Compound, Space group, Case, Method, Remark, Calculated band-gap energy [eV], lab value
Y5Bi4Se, "I4/m, #87", -, HSE, -, 0.00, -
Rb2HOBr(010), "P2_1/m, #11", film 8.8 angstroms in thickness, r²SCAN, -, 3.90, -
Cu2ZnGa2Se3S2, Cm, -, HSE, -, 1.47, -
Pd8Cu, I4/mmm, "(110) surface, 11.5 Å film", HSE, -, 0.00, -
SrPdIn4, "P2_1/m, #11", -, HSE, -, 0.00, -
GdS2, P21/c, -, HSE, -, 0.59, -
LiC2HO2, "P-1, #2", -, DFT-LDA, doubtful: the result may owe much to the strain of another method's geometry, 3.00, -
Zr2Ni4ZnAl, P-3m1, "(11-20) surface, 10.1 Å film", DFT-LDA, -, 0.00, -
Y2Co3Ge(10-10), "P6_3/mmc, #194", film 13.4 angstroms in thickness, HSE, -, 0.00, -
Ti3Sb, I4/mcm, "(100) surface, 10.4 Å film", DFT-LDA, -, 0.00, "bulk Ti3Sb (A15, Pm-3n): band gap 0 eV (a metal, no gap)"
KRhSe2, "P-3m1, #164", -, GW (G0W0@PBEsol), -, 1.29, -
V3W2Mo3(100), "Immm, #71", film 6.1 angstroms in thickness, HSE, -, 0.00, -
BaMg2Zn2Ge2, R-3m, "(11-20) surface, 8.9 Å film", HISS, -, 0.00, -
tetragonal LaVO4, -, -, r2SCANh, -, 4.37, "LaVO4 (P21/c): optical gap 3.4 eV (roughly, from a Tauc plot that assumes an indirect gap, at room temperature, by diffuse reflectance, on a polycrystal)"
ordered Mg0.25Hg0.5Zn0.25Te(11-20), "R3m, #160", film 6.8 angstroms in thickness, HSE, -, 1.98, -
PtPd4Bi(010), "C2/m, #12", film 8.5 angstroms in thickness, MS0, -, 0.00, -
Hf5Zn2Ga, "I4/mmm, #139", -, HSE, -, 0.00, -
TiCoAl, "Cmcm, #63", -, DFT-LDA, -, 0.00, -
SrZn4O5, "C2/m, #12", -, SCAN+rVV10, -, 1.55, -
A15 W3Si, -, -, r2SCAN-L, -, 0.00, "band gap 0 eV (A15, a metal, no gap)"
CsFe2Se3, Cmcm, "(110) surface, 22.1 Å film", PBEsol+DMFT, -, 0.00, -
MgAuSb, -, "slab model of the (110) surface, thickness ≈ 11 Å, indices referred to the ordered cell, Sn substituted for the outermost Mg", vdW-DF2, -, 0.00, -
LiCaAs, -, "slab model of the (001) surface, thickness ≈ 8 Å, Sr substituted for the outermost Ca", HISS, -, 0.92, -
ZrSn2SSe5, Cm, -, HSE06+D3, -, 1.02, -